## LiNiTaO₄ (space group C2)
PBE+U results
volume: 11.4 Å³/atom

## MoN (space group P6₃/mmc)
SevenNet-0 (machine-learned potential) results
volume: 10.2 Å³/atom
expt.: MoN (P63mc): volume 10.01 Å³/atom (diffraction)